Calculated properties

Formula; Symmetry; Theory; Cell volume per atom [Å³ per atom]; measured
ordered Cs0.5Rb1.5NpTe3; C2/m, No. 12; r2SCAN+rVV10; 41.5; -
Mg5SnO4(BO3)2; C2/m, No. 12; r2SCAN meta-GGA; 9.8; -
Zr2Rh3In2; R-3m, No. 166; r2SCAN meta-GGA; 18.8; -
La2Mg3Ag2; C2/m, No. 12; r2SCAN meta-GGA; 25.7; -
Y3PtAu2In3; P-62m, No. 189; r2SCAN meta-GGA; 22.4; -
MgCuAu4Zn2; R-3m, No. 166; r2SCAN meta-GGA; 15.7; -
ThU3S4; Cmmm, No. 65; r2SCAN meta-GGA; 22.4; -
La6AsP3Se2; C2/m; r2SCAN+rVV10; 28.1; -
VFePd2; P4/mmm, No. 123; r2SCAN meta-GGA; 14.0; -
Mg2ScTaN4; P2/m; r2SCAN meta-GGA; 10.7; -
NiRhPtAl; I-4m2; r2SCAN meta-GGA; 13.3; -
AgAu5Zn; P4/mmm; r2SCAN meta-GGA; 17.8; -
CaFeP2O7; P21/c, No. 14; r2SCAN+U; 12.2; -
Na2Ag2PaTe4; C2/m; r2SCAN+rVV10; 28.9; -
RbAgAl2Cl8; P-3, No. 147; r2SCAN+rVV10; 26.3; -
ZrGaGe; Cmcm, No. 63; r2SCAN meta-GGA; 18.2; -
C18H12N2NiS2; P21/c, No. 14; r2SCAN+rVV10; 9.7; -
TcRu3; P63/mmc; r2SCAN meta-GGA; 13.6; -
Ti2NbPd; P4/mmm; r2SCAN meta-GGA; 16.4; -
Ti2MnCoIr2Al2; P-4m2, No. 115; r2SCAN meta-GGA; 13.9; -
MoPd5Ag2; I4/mmm; r2SCAN meta-GGA; 15.5; -
CuMnPtS4; Imma; r2SCAN meta-GGA; 17.6; -
K2Zr2O5; Pnna; r2SCAN meta-GGA; 15.3; volume = 15.36 Å³/atom (diffraction)
LiSr2Ge3; Pnnm; r2SCAN meta-GGA; 25.3; -
CsUV3O11; P21/c; r2SCAN+rVV10; 14.4; volume = 14.70 Å³/atom (diffraction)
Cs2NaPuCl6; Fm-3m; r2SCAN+U; 32.4; -
Na3Tl3HgBr8; R-3m, No. 166; r2SCAN+rVV10; 31.8; -
C8H6ClI; P1, No. 1; r2SCAN+rVV10; 12.5; -
Sr3SeO6; P21/c, No. 14; r2SCAN meta-GGA; 13.8; -
ScAuAl2; Cmcm; r2SCAN meta-GGA; 18.0; -
La6Ni4RuAl3Sn; P-6m2, No. 187; r2SCAN meta-GGA; 22.7; -
Pd2AuSn4; R-3m, No. 166; r2SCAN meta-GGA; 22.0; -